Compound  Symmetry  System  Functional  Result  measured
GeMgSb2  I-42d  at p = 1.5 GPa  MACE-MPA-0 (machine-learned potential)  volume per atom 31.0 Å³/atom  -
magnesium metasilicate post-perovskite  Cmcm  uniaxial strain ε = -1% along [010]  r2SCAN  elastic strain energy 1.057 meV atom⁻¹; longitudinal stress in uniaxial tension (+) or compression (−) -4.175 GPa  -
Cd2S2SnTe  P3m1  -  PBEsol  mh* (harmonic average over directions) 0.282 mₑ  -
niobium titanium indium boride NbTi2InB  P4/mmm  -  PET-OMat-S (machine-learned potential)  volume per atom 16.6 Å³/atom  -
HLaS2  P21/m  -  HSE06  distance from hydrogen to the closest atom in its first coordination shell 1.341 angstrom; distance from H to its farthest first-shell neighbor 1.341 angstrom  -
As2BRb3  C2/c  -  GW (G0W0 from PBEsol)  calculated electronic band gap 2.38 eV  -
calcium cobalt carbide Ca3CoC4  C2/m  (100)-plane biaxial strain: +1%  HSE06  calculated electronic band gap 0.00 eV  -
strontium hexafluorozirconate  P312  -  PBEsol  static relative permittivity 6.4  -
ZrGa2  P6/mmm  -  r2SCAN  volume per atom 17.7 Å³/atom  ZrGa2 (Cmmm): volume 17.69 Å³/atom (diffraction)
intermetallic ReIr5  Cmmm  (001)-plane biaxial strain: +3%  r2SCAN  D(E) averaged from about 0.2 eV below to about 0.2 eV above EF 0.773 states/eV per atom; elastic strain energy 49.68 meV atom⁻¹; ⟨σ∥⟩ (tension positive) 17.64 GPa  -
AsCaInO  P63mc  -  r2SCAN  mh* (harmonic average over directions) 0.246 mₑ  -
lanthanum ruthenium selenide La2RuSe  R-3m  -  HSE06  volume per atom 27.5 Å³/atom  -